crystal, symmetry, system, theory, remark, result, experimental value
W2CoPt, I4/mmm, -, BLYP, -, DOS near E_F (about ±0.2 eV) 0.768 states/eV per atom; average electron speed at the Fermi level 4.622 10⁵ m/s, -
Ce3Rh2, R-3, -, MACE-MPA-0 (machine-learned potential), -, formation enthalpy -0.60 eV atom⁻¹, -
Sc2S, P4/nmm, "(101) facet, 10.1-Å-thick slab", DFT-HSE06, -, workfunction 3.40 eV, -
HfTa2Nb2C5, R-3m, "Ti substituting for Ta, 1 in 8", HSE12s, -, DOS near E_F (about ±0.4 eV) 0.242 states/eV per atom, -
MnGa2O4, I-4, "point defect Fe_Mn, substitution level 1/5", r2SCAN+rVV10, -, total spin moment m_s of the cell 24.07 μ_B; maximum atom-resolved spin moment 4.225 μ_B, -
In5AlN5As, P3m1, "point defect V_In^0 (site 4 of 5), 36 atoms per supercell, pure elements as reference", DFT (LDA), doubtful: it includes the strain energy of another functional's geometry, defect formation energy -0.42 eV, -
LaPt3Sb, I4mm, -, rev-vdW-DF2, -, DOS near E_F (about ±0.4 eV) 0.519 states/eV per atom, -
Sc2PtSn, P21/m, "(010) surface, 8.8 Å film", DFT-r2SCAN, -, calculated band gap 0.00 eV, -
Mg6CdZnS8, P4/mmm, "Bi substituting for S (next to 6 Mg), 1 in 16", DFT-HSE06, -, calculated energy gap between occupied and unoccupied states 0.000 eV, -
Ti5C3P2, R-3m, "point defect Si_C (site 1 of 2), substitution level 1/12", DFT (LDA), doubtful: it includes the strain energy of another functional's geometry, substitutional energy 2.68 eV, -
In2Ga2As3Sb, Cm, "(010) surface, 8.4 Å film", DFT-r2SCAN, -, IP 5.07 eV, -
CaNi4Au8, C2/m, "point defect Ca_Ni^0, simulation box of 26 atoms", PBEsol+DMFT, -, maximum dynamically screened moment of a d shell in the paramagnetic state 0.300 μ_B; largest unscreened (instantaneous) d-shell local moment 1.001 μ_B, -
AgCu4Zn5, P4/mmm, -, SG4, -, DOS near E_F (about ±0.2 eV) 0.257 states/eV per atom, -
PbSe2, Pa-3, -, TM, doubtful: it includes the strain energy of another functional's geometry, formation enthalpy -0.29 eV atom⁻¹, -
ScGa2AlN4, Cmmm, -, AM05, -, calculated max. energy gap near E_F 0.326 eV; calculated energy gap between occupied and unoccupied states 0.326 eV, -
ScTi2Ni3, P4/mmm, -, DFT-PBEsol, -, cell volume per atom 13.9 A^3/atom, -
ordered Sn0.5Ge0.5, R3m, -, SOGGA, -, DOS near E_F (about ±0.4 eV) 0.078 states/eV per atom, -
ZrAg4, I4/m, "(110) facet, 4.6-Å-thick slab", DFT-HSE06, -, DOS near E_F (about ±0.2 eV) 0.521 states/eV per atom, -
CaCu2In, Pmma, "(001) facet, 7.2-Å-thick slab", HISS, -, workfunction 3.84 eV, -
TaIr, I41/amd, "Ti substituting for Ta, 1 in 18", optB86b-vdW, -, DOS near E_F (about ±0.4 eV) 0.605 states/eV per atom, -
CdZn3S2Se2, R3m, "point defect V_Cd^0, simulation box of 32 atoms", vdW-DF-C09, "doubtful: the moment doesn't fit the electron count, so bands are partly filled on this k-mesh", total spin moment m_s of the cell 0.851 μ_B; maximum atom-resolved spin moment 0.159 μ_B, -
HfSeTe, P-3m1, "two-dimensional crystal, 3L", r2SCAN+D3(BJ), -, electron affinity 4.80 eV, -
Ga5P2AsSb2, Imm2, "(010) surface, 8.1 Å film", HISS, doubtful: it includes the strain energy of another functional's geometry, surface energy γ 0.68 J/m2, -
La4AgIn, P4/mmm, -, OFR2, doubtful: it includes the strain energy of another functional's geometry, formation enthalpy -0.24 eV atom⁻¹, -
LaAgOSe, P4/nmm, "(100) surface, 8.2 Å film", r2SCAN+D4, -, IP 3.78 eV, -
Ti4SiC2Sb, P-6m2, "(11-20) facet, 6.2-Å-thick slab", optPBE-vdW, -, workfunction 3.84 eV, -
MoRu2Ni, -, "(100)-oriented slab, approximately 8 Å in thickness, {11-20}-oriented in the parent hexagonal frame, copper in place of the outermost nickel", DFT-r2SCAN, -, workfunction 4.33 eV, -
CaSn3GeO9, C2, -, PBEsol+D3(BJ), doubtful: it includes the strain energy of another functional's geometry, alloy formation enthalpy from the C2 parent compounds CaGe4O9 and CaSn4O9 51.44 meV per atom, -
Hf5S6Se4, C2/m, -, r2SCAN+D3(BJ), -, calculated max. energy gap near E_F 1.103 eV; calculated energy gap between occupied and unoccupied states 1.103 eV, "HfS1.2Se0.8 (alloy, CdI2-type layered hexagonal, P-3m1): band gap 1.66 eV (300 K, optical absorption)"
ScZrRuIn, P4mm, "(110) facet, 11.4-Å-thick slab", DFT-HSE06, -, calculated band gap 0.00 eV, -
hcp Ag, -, "point defect Li_Ag, Li doping level: 4.17%", DFT-r2SCAN, -, "a-axis length 2.896 Å; c lattice constant 4.734 Å; ⟨d_NN⟩ (dopant site, 12-fold coordination) 2.880 Å; volumetric strain based on volume per atom -0.833 %", -
Pd7SnP2Te2, I4/mmm, "Cl substituting for Te, 1 in 4", DFT-PBEsol, "doubtful: the average over energy may be far from the value at the Fermi level itself, and can even change the other way", DOS near E_F (about ±0.4 eV) 0.380 states/eV per atom, -